First-principles data

1. Ir4B in #166: r²SCAN volume 12.8 Å³ per atom
2. β-SnSe in #63: vdW-DF3-opt2 density 6.18 g/cm³, energy above competing phases 7 meV/atom [lab value: SnSe (Pnma): density 6.18 g/cm³ (theoretical (fully dense) density)]
3. NiTiTe2 in #164, double counting: fixed, bands: pbesol, kelvin: 600: PBEsol+DMFT at 600 K with a fixed double counting, paramagnetic paramagnet's gap by DMFT 0.0 eV, mass enhancement by DMFT 1.40, electronic heat capacity coefficient γ by DMFT, per formula unit 5.6 mJ/(mol K²), paramagnet's largest lasting local moment along one axis by DMFT 0.20 μB, largest instantaneous local moment along one axis by DMFT 1.68 μB
4. LaBi2ScO6 in #4: r²SCAN+rVV10 volume 14.6 Å³ per atom
5. CuFeO(AsO4) in Pnnm: r²SCAN density 4.28 g/cm³, energy above competing phases -13 meV/atom, cohesive energy 4.52 eV/atom
6. BaMnCrV2O9H in P21/m: a learned potential, on a structure that the potential relaxed and DFT didn't volume by a learned potential, on a structure that it relaxed and DFT didn't 12.90 Å³ per atom, formation energy by a learned potential, on a structure that it relaxed and DFT didn't -2.434 eV per atom, energy above rivals by a learned potential, on a structure that it relaxed and DFT didn't 28 meV per atom
7. Ni2B in #70: r²SCAN bulk modulus 278 GPa [lab value: Ni2B (I4/mcm): bulk modulus 236.8 GPa (powder, high-pressure X-ray diffraction)]
8. Ag2Zn3SiAs4 in #51: r²SCAN+rVV10 energy above competing phases 52 meV/atom, states at Fermi level 0.12 per eV per atom
9. Th3IrH4O4 in #123: r²SCAN+rVV10 bulk modulus 173 GPa
10. Co2MnO5(OH) in #1: r²SCAN density 4.66 g/cm³, energy above competing phases 62 meV/atom, cohesive energy 4.58 eV/atom
11. orthorhombic MoO3: r²SCAN+rVV10 theoretical least direct gap 3.20 eV [lab value: MoO3 (orthorhombic alpha-MoO3, Pnma): smallest direct gap 3.2 eV (nanostructure, diffuse reflectance spectroscopy)]
12. Na2HfS3 in #70: HSE energy of formation -1.62 eV per atom
13. RbMoO2 in R-3m: r²SCAN+U net moment 0.00 μB per atom
14. ScC3N5 in P-6: r²SCAN+rVV10 density 1.87 g/cm³, energy above competing phases 234 meV/atom, cohesive energy 6.03 eV/atom
15. RhNbO4 in P-421m: r²SCAN volume 11.2 Å³ per atom
16. Ni3BiN in #119: r²SCAN+rVV10 density 8.58 g/cm³, energy above competing phases 190 meV/atom, cohesive energy 4.23 eV/atom, states at Fermi level 0.58 per eV per atom